## BaZnGa2Al in #119
PBEsol results
mean atomic volume: 21 Å³ per atom

## germanium diselenide in #122, at 2 GPa
PBEsol results
remark: doubtful: it relaxed to a cell whose proportions differ from the given one's by over 8%
mean atomic volume: 24 Å³ per atom

## CoCu3 in #129
LDA results
mean atomic volume: 11 Å³ per atom

## Ga2Al3As4Sb in #44
GFN1-xTB (tight binding) results
mean atomic volume: 23 Å³ per atom

## CdMg3Zn4Se8 in P3m1
r2SCAN+rVV10 results
mean atomic volume: 24 Å³ per atom

## TaNiP in #62
r²SCAN results
mean atomic volume: 13 Å³ per atom

## SrMg6Zn4 in #187
PBEsol results
mean atomic volume: 21 Å³ per atom

## HfMo3N4 in #12, -2% uniaxial strain along [001]
r²SCAN results
mean atomic volume: 10 Å³ per atom

## Sr3CaCd4O8 in Pm
SevenNet-l3i5 (machine-learned potential) results
mean atomic volume: 15 Å³ per atom

## MnRh in #221
r²SCAN results
mean atomic volume: 14 Å³ per atom
expt.: volume 14.20 Å³/atom (diffraction)

## NbRe2Se2Te4 in #156
optPBE-vdW results
mean atomic volume: 26 Å³ per atom

## NbPt4Se10 in C2/m
r2SCAN+rVV10 results
mean atomic volume: 22 Å³ per atom

## V3PbC in Cmcm, at 8 GPa
PET-OMat-S (machine-learned potential) results
mean atomic volume: 14 Å³ per atom

## W2Mo2CrN5 in #156, at 5 GPa
PBEsol results
mean atomic volume: 10 Å³ per atom

## V4InAlC2 in #187
PET-OMat-S (machine-learned potential) results
mean atomic volume: 13 Å³ per atom

## TiNb2MoS8 in #44
r2SCAN+D3(BJ) results
mean atomic volume: 19 Å³ per atom

## orthorhombic palladium monogermanide
r²SCAN results
mean atomic volume: 16 Å³ per atom
expt.: volume 15.75 Å³/atom (diffraction)

## Ca2Ir4ZnSn3 in #115
HSE06 results
mean atomic volume: 21 Å³ per atom

## BaRhPb3 in #107
HSE06 results
mean atomic volume: 29 Å³ per atom

## Nb7Cr in #139
LDA results
mean atomic volume: 16 Å³ per atom

## Sn5Si3 in #115
MACE-MPA-0 (machine-learned potential) results
mean atomic volume: 29 Å³ per atom

## cubic LaAlO3 in Pm-3m
SevenNet-0 (machine-learned potential) results
mean atomic volume: 11 Å³ per atom
expt.: volume 11.08 Å³/atom (diffraction)

## MoSi2-type Ti2Pd in I4/mmm, +1.5% uniaxial strain along [001]
r²SCAN results
mean atomic volume: 16 Å³ per atom
expt.: unstrained Ti2Pd (I4/mmm): volume 16.00 Å³/atom (diffraction)

## Hg3S2Se in P63mc, +3% biaxial strain in the (0001) plane
Stillinger-Weber (force field) results
mean atomic volume: 27 Å³ per atom